Task: estimate the PBE+U result for Ba4Cr3SnO12 in #12.
Answer: enthalpy of formation -2.54 eV atom⁻¹

Q: What does PBE give for Hf2GeSiO8 in #82 (remark: doubtful: it includes the strain energy of another functional's geometry)?
A: The enthalpy of formation is -2.84 eV atom⁻¹.

Task: estimate the r²SCAN result for Lu2Zn17 in #166 (remark: doubtful: it includes the strain energy of another functional's geometry).
Answer: enthalpy of formation -0.23 eV atom⁻¹

Task: estimate the LDA result for CoAg3Cu2 in #99 (remark: doubtful: it includes the strain energy of another functional's geometry).
Answer: enthalpy of formation 0.24 eV atom⁻¹

Task: estimate the PBE result for cubic GeTe.
Answer: enthalpy of formation -0.07 eV atom⁻¹
As measured, GeTe (R3m) has a formation enthalpy of -0.2565 eV/atom (powder, 298 K).

Q: What does rev-vdW-DF2 give for WMoS2Se2 in P-6m2?
A: The enthalpy of formation is -0.81 eV atom⁻¹.

Q: What does AM05 give for Zn2SeTe in #166 (remark: doubtful: it includes the strain energy of another functional's geometry)?
A: The enthalpy of formation is -0.25 eV atom⁻¹.

Q: What does PBE give for Dy2Fe11Co6C3 in #166?
A: The enthalpy of formation is -0.09 eV atom⁻¹.

Task: estimate the rVV10 result for Si4GeSn3 in #3.
Answer: enthalpy of formation 0.15 eV atom⁻¹

Q: What does AM05 give for CrSbO4 in #63 (remark: not the ground state; doubtful: it includes the strain energy of another functional's geometry)?
A: The enthalpy of formation is -1.30 eV atom⁻¹.

Q: What does rSCAN give for TaNbC2 in #12 (remark: doubtful: it includes the strain energy of another functional's geometry)?
A: The enthalpy of formation is -0.73 eV atom⁻¹.

Task: estimate the PBEsol result for RhAuSn2 in #164.
Answer: enthalpy of formation -0.29 eV atom⁻¹

Q: What does PBE give for TaMoGe2Si2 in #8?
A: The enthalpy of formation is -0.26 eV atom⁻¹.

Task: estimate the LDA result for TiAlO3 in #161.
Answer: enthalpy of formation -3.26 eV atom⁻¹

Q: What does PBE+rVV10L give for Ni4SiGe3 in #8 (remark: doubtful: it includes the strain energy of another functional's geometry)?
A: The enthalpy of formation is -0.33 eV atom⁻¹.

Q: What does PBE give for In4GeO8 in #12?
A: The enthalpy of formation is -1.49 eV atom⁻¹.